Simulation summary

Calculations on ZrTi2N3 [Immm] ((001) biaxial strain, ε∥ = +1%, ε⊥ = 0) with PET-OMAD-S (machine-learned potential) yield an elastic strain energy of 3.888 meV atom⁻¹ and a ⟨σ∥⟩ (tension positive) of 5.938 GPa.
With PBE, we obtain for LaGaSc2O6 [R3] a ΔHf of -3.03 eV per atom.
Calculations on rutile HfO2 [P4_2/mnm] (-1.5% (001) biaxial strain) with GW (G0W0 from PBE) yield a computed VBM–CBM gap of 5.51 eV. In the lab, unstrained HfO2 (phase not stated) shows a band gap of 6.0 eV.
Calculations on K2PbF6 [Fm-3m] with PET-OMat-S (machine-learned potential) yield a mean atomic volume of 19.0 Å³/atom.
Calculations on cubic BaTiO3 (-1.6% (001) biaxial strain) with LDA yield a conduction-band effective mass of 0.52 m_0. Experimentally, unstrained BaTiO3 (phase not stated) has an electron mass of 10 m_e (smallest effective mass, slightly oxygen-deficient).
Calculations on MnFeAl2Sn2 [P-4m2] with AM05 yield a mean atomic volume of 16.5 Å³/atom.
With PET-OMat-S (machine-learned potential), we obtain for Pb7S5Te2 [C2/m] a mean atomic volume of 29.4 Å³/atom.
With PBEsol, we obtain for CsLaSn2O6 [I-42m] a mass density of 7.238 g/cm^3, a mean distance to the closest neighbouring atom of 2.206 angstrom, an a-axis lattice constant of 5.753 angstrom, a unit-cell parameter c of 8.390 angstrom and an average distance from the Cs site to its 8 nearest neighbors of 2.867 angstrom.
Calculations on TaWMoRu [F-43m] (+1% (001) biaxial strain) with PBEsol yield a mean density of states in a window of roughly ±0.2 eV centred on EF of 0.782 states/eV per atom, a ⟨vF⟩ of 3.848 10⁵ m/s, an elastic strain energy of 4.583 meV atom⁻¹ and a ⟨σ∥⟩ (tension positive) of 4.825 GPa.
With AM05, we obtain for CsRbI8 [Pc] a computed lowest direct bandgap of 1.769 eV.
Calculations on CoFe [Cmmm] with MEAM (force field) yield a mean atomic volume of 11.4 Å³/atom. As measured, CoFe (Pm-3m) has a volume of 11.66 Å³/atom (diffraction).
Calculations on NaBiPI [R3m] (fixed AgBiPI cell) with LDA yield a lowest zone-center optical phonon frequency (negative if imaginary) of 77.45 cm^-1.
With SevenNet-0 (machine-learned potential), we obtain for a sheet of Cd2ZnCl6 (+2.4% equibiaxial in-plane strain) (remark: without LO-TO splitting) an ω_max(Γ) of 202 cm^-1.
With HSE06@PBE, we obtain for RbCdF3 [Pm-3m] (-1.5% (110) biaxial strain) a computed VBM–CBM gap of 5.06 eV.
Calculations on R-Nb2O5 [C2/m] (+2% biaxial strain in the (001) plane, other dimensions held) with SevenNet-0 (machine-learned potential) yield an elastic strain energy of 13.89 meV atom⁻¹ and a ⟨σ∥⟩ (tension positive) of 7.361 GPa.
With MACE-MPA-0 (machine-learned potential), we obtain for ZrHf3O8 [C222] a ΔHf of -3.67 eV per atom.